- LaMnFeO6 in P312: r2SCAN maximum local magnetic moment 2.42 μB, magnetization 0.00 T, E(lowest non-FM order) − E(FM) -97 meV per magnetic atom
- Ni7O8 in Fm-3m: r2SCAN maximum local magnetic moment 1.57 μB, magnetization 0.00 T, E(lowest non-FM order) − E(FM) -168.1 meV per magnetic atom
- CsCl-type MnRh: r2SCAN (remark: the magnetic order is undecided) maximum local magnetic moment 3.89 μB, magnetization 0.00 T, absolute DOS spin polarization at EF 0.0 %, E(lowest non-FM order) − E(FM) -1 meV per magnetic atom; vs experiment: MnRh (tetragonal CuAu (L1_0) type, P4/mmm): ordered moment = 2.3 μB (for Mn, 77 K, neutron diffraction)
- LaYMn2Si2 in P4mm: r2SCAN maximum local magnetic moment 3.60 μB, magnetization 0.00 T, absolute DOS spin polarization at EF 0.0 %, E(lowest non-FM order) − E(FM) -186.5 meV per magnetic atom
- MnMo2Cl6 in P42/mmc: r2SCAN+U maximum local magnetic moment 4.46 μB, magnetization 0.00 T, E(lowest non-FM order) − E(FM) -317 meV per magnetic atom
- CoBr2 in P-3m1: r2SCAN maximum local magnetic moment 2.59 μB, magnetization 0.00 T, E(lowest non-FM order) − E(FM) -2 meV per magnetic atom; vs experiment: ordered moment = 2.8 μB (for Co, neutron diffraction)
- Cs2MnCl5 in P4/mmm: r2SCAN+U+rVV10 maximum local magnetic moment 3.77 μB, magnetization 0.00 T, E(lowest non-FM order) − E(FM) -47 meV per magnetic atom
- Mn7NiSn in P3m1: r2SCAN maximum local magnetic moment 3.84 μB, magnetization 0.00 T, absolute DOS spin polarization at EF 0.0 %
- cubic perovskite SrCrO3 in Pm-3m: r2SCAN maximum local magnetic moment 1.59 μB, magnetization 0.00 T, absolute DOS spin polarization at EF 0.0 %, E(lowest non-FM order) − E(FM) -79 meV per magnetic atom; vs experiment: SrCrO3 (tetragonal perovskite, P4/mmm): ordered moment = 0.8 μB (for Cr, minority tetragonal phase)
- LaCoFeO6 in P312: r2SCAN maximum local magnetic moment 2.27 μB, magnetization 0.00 T, E(lowest non-FM order) − E(FM) -22.6 meV per magnetic atom
- MgMnSi in P4/nmm: r2SCAN maximum local magnetic moment 3.30 μB, magnetization 0.00 T, absolute DOS spin polarization at EF 0.0 %, E(lowest non-FM order) − E(FM) -76 meV per magnetic atom
- MnO in P42/mnm: r2SCAN+U maximum local magnetic moment 3.99 μB, magnetization 0.00 T, E(lowest non-FM order) − E(FM) -126 meV per magnetic atom; vs experiment: MnO (Fm-3m): ordered moment = 5 μB (for Mn, neutron diffraction)
- Sr2Mn3FeAs4 in Cm: r2SCAN maximum local magnetic moment 4.07 μB, magnetization 0.00 T, E(lowest non-FM order) − E(FM) -277 meV per magnetic atom
- perovskite KCoF3: r2SCAN maximum local magnetic moment 2.58 μB, magnetization 0.00 T; vs experiment: ordered moment = 3.3 μB (perovskite, for Co)
- Mn2Ni3Ge in I4/mmm: r2SCAN maximum local magnetic moment 3.82 μB, magnetization 1.50 T, absolute DOS spin polarization at EF 26 %, E(lowest non-FM order) − E(FM) 10 meV per magnetic atom
- tapiolite-(Mn) (MnTa2O6): r2SCAN maximum local magnetic moment 4.13 μB, magnetization 0.00 T, E(lowest non-FM order) − E(FM) -9 meV per magnetic atom
- SrFe2As2 in I4/mmm: r2SCAN maximum local magnetic moment 2.86 μB, magnetization 0.00 T, absolute DOS spin polarization at EF 0.0 %, E(lowest non-FM order) − E(FM) -226 meV per magnetic atom; vs experiment: ordered moment = 0.94 μB (for Fe)
- CuNi3O4 in Pm-3m: r2SCAN maximum local magnetic moment 1.58 μB, magnetization 0.00 T, absolute DOS spin polarization at EF 0.0 %
- Be2CoS3 in I-4m2: r2SCAN maximum local magnetic moment 2.19 μB, magnetization 0.00 T, E(lowest non-FM order) − E(FM) -136 meV per magnetic atom
- Mn5Ir2PtTe2 in P4/nmm: r2SCAN maximum local magnetic moment 3.98 μB, magnetization 0.00 T, absolute DOS spin polarization at EF 0.0 %, E(lowest non-FM order) − E(FM) -235.1 meV per magnetic atom
- CrO in P4/mmm: r2SCAN (remark: the magnetic order is undecided) maximum local magnetic moment 2.79 μB, magnetization 0.00 T
- Mg2NiCo2Se5 in P-4m2: r2SCAN maximum local magnetic moment 2.50 μB, magnetization 0.40 T
- half-Heusler MnNiSb in F-43m: r2SCAN maximum local magnetic moment 3.88 μB, magnetization 0.93 T, absolute DOS spin polarization at EF 56 %, E(lowest non-FM order) − E(FM) 162 meV per magnetic atom; vs experiment: ordered moment = 3.79 μB (for Mn, 15 K, polarized neutron scattering), saturation magnetisation = 0.929 T (C1b)
- LiFeO2 in Pna21: r2SCAN+U maximum local magnetic moment 3.71 μB, magnetization 0.00 T, E(lowest non-FM order) − E(FM) -252 meV per magnetic atom; vs experiment: LiFeO2 (tetragonal, I41/amd): ordered moment = 4.5 μB (for Fe, 77 K)
- L21 Co2MnSb: r2SCAN maximum local magnetic moment 3.60 μB, magnetization 1.31 T, absolute DOS spin polarization at EF 100 %, E(lowest non-FM order) − E(FM) 210 meV per magnetic atom
- Co2O(PO4) in I41/amd: r2SCAN maximum local magnetic moment 2.68 μB, magnetization 0.00 T, absolute DOS spin polarization at EF 0.0 %, E(lowest non-FM order) − E(FM) -122 meV per magnetic atom
- Sr2TcO4 in I4/mmm: r2SCAN maximum local magnetic moment 1.47 μB, magnetization 0.00 T, E(lowest non-FM order) − E(FM) -320 meV per magnetic atom
- orthorhombic SrTcO3: r2SCAN maximum local magnetic moment 1.50 μB, magnetization 0.00 T, E(lowest non-FM order) − E(FM) -349 meV per magnetic atom; vs experiment: ordered moment = 2.13 μB (orthorhombic perovskite, for Tc, 4 K)
- FeF3 in P6322: r2SCAN+U maximum local magnetic moment 4.09 μB, magnetization 0.00 T, E(lowest non-FM order) − E(FM) -119 meV per magnetic atom; vs experiment: FeF3 (Fd-3m): ordered moment = 3.32 μB (for Fe, by neutron scattering); FeF3 (R-3c): saturation magnetisation = 0.004 T (300 K, weak ferromagnetic moment)
- CaMn2Si2 in I4/mmm: PBE maximum local magnetic moment 1.99 μB, magnetization 0.00 T, absolute DOS spin polarization at EF 0.0 %, E(lowest non-FM order) − E(FM) -17 meV per magnetic atom